Calculated properties

AgCd2GaS4 (I-42m) | mTASK | calculated energy band gap: 2.6 eV; vs measured: AgCd2GaS4 (Pmn21): band gap 2.28 eV (single crystal, 297 K, optical absorption edge)
CaCoSn (P4/nmm) | PBEsol+SOC | calculated energy band gap: 0.0 eV
YScZn6 (P4/mmm) | revTPSS | calculated energy band gap: 0.0 eV
α-Sn (Fd-3m), -2.4% biaxial strain parallel to (001) | PBEsol | calculated energy band gap: 0.0 eV; vs measured: unstrained Sn (Fd-3m): band gap 0 eV (at an unstated temperature)
Ga6PSb5 (P3m1) | PBEsol+D3(BJ) | calculated energy band gap: 0.0 eV
ordered Sn1.5Ge0.5C (I-4m2) | PBEsol | calculated energy band gap: 0.0 eV
Tl2In3Cl2Br3 (Cm) | DD-r²SCANH | calculated energy band gap: 2.8 eV
Mn9CoPt2 (P-3m1) | HISS (remark: not the ground state) | calculated energy band gap: 0.0 eV
ordered Si0.5Ge0.5 (Pmma) | HSE06 | calculated energy band gap: 0.9 eV; vs measured: Si0.5Ge0.5 (alloy, amorphous): optical gap 1.43 eV (film, hydrogenated a-Si,Ge:H, about 50 at.% Ge, magnetron sputtered, Tauc plot)
ordered AlSb0.25P0.75 (Amm2) | r²SCAN0 | calculated energy band gap: 1.8 eV
Cd3HgSb4As4 (R3m), +3% biaxial strain parallel to (0001) | HSE06 | calculated energy band gap: 0.0 eV
Ag2Na3H5 (C2/m) | DD-RSH-CAM | calculated energy band gap: 3.4 eV
CsOsF6 (R-3m), sheared by +1.2% between the [1-100] and [11-20] axes | r2SCAN | calculated energy band gap: 2.1 eV
GaAlB2P4 (Pm), -0.8% biaxial strain in the (100) plane | MGGAC | calculated energy band gap: 1.1 eV
NaTlCaS2 (C2/m) | r²SCAN+SOC | calculated energy band gap: 2.2 eV
LiAgAlGaS4 (I-4) | HSE06 | calculated energy band gap: 2.9 eV